Calculated properties

According to DFT-PBE, Cu3TeSe in P4mm (SL with (m, n) = (1, 1)) has a volume of 18.3 Å³ per atom.
According to DFT-PBEsol, MoTiNb2N4 in P-3m1 (SL with (m, n) = (2, 2)) has a volume of 10.2 Å³ per atom.
At the DFT-PBE level, NbHfCN in R3m shows a volume of 11.6 Å³ per atom.
At the DFT-PBEsol level, PbSnSi4Ge6 in Pmm2 (SL with (m, n) = (2, 2)) shows a volume of 23.8 Å³ per atom.
At the WC level, Ga2InAlN2As2 in Pm (SL with (m, n) = (1, 1)) shows a volume of 17.8 Å³ per atom.
At the BLYP+D3(BJ) level, In2Al2As2BiSb in Pmm2 (2 + 2 superlattice) shows a volume of 29.5 Å³ per atom.
According to SevenNet-0 (machine-learned potential), PdNiCo2GeSi3 in Pm (SL with (m, n) = (1, 1)) has a volume of 13.0 Å³ per atom.
At the MACE-MPA-0 (machine-learned potential) level, SrSeS in Cmmm (1 + 1 superlattice) shows a volume of 29.5 Å³ per atom.
Measurements on GeO2 (P42/mnm) find a volume of 9.26 Å³/atom (diffraction). According to rigid-ion Morse (force field), ideal β-cristobalite GeO2 has a volume of 20.8 Å³ per atom.
According to revPBE, Ti2SrBaO6 in Pmm2 (SL with (m, n) = (2, 2)) has a volume of 13.1 Å³ per atom.
At the MACE-MPA-0 (machine-learned potential) level, AlInN2 in P3m1 shows a volume of 13.2 Å³ per atom.
Experiment gives TaS2 (Fmm2) a volume of 35.06 Å³/atom (diffraction). At the PBE+D3(BJ) level, 6R-TaS2 shows a volume of 18.4 Å³ per atom.
According to DFT-PBEsol, SnCuAg2 in Pm has a volume of 16.8 Å³ per atom.
According to DFT-PBE, Nb2Ta2C2TeS in Pmn2_1 (SL with (m, n) = (2, 2)) has a volume of 15.0 Å³ per atom.
According to DFT-PBE, CuPt-type Ga2AsSb has a volume of 26.9 Å³ per atom.
As measured, AuTi (Pm-3m) has a volume of 17.23 Å³/atom (diffraction). According to DFT-PBE, AuTi in P-3m1 (SL with (m, n) = (2, 2)) has a volume of 17.8 Å³ per atom.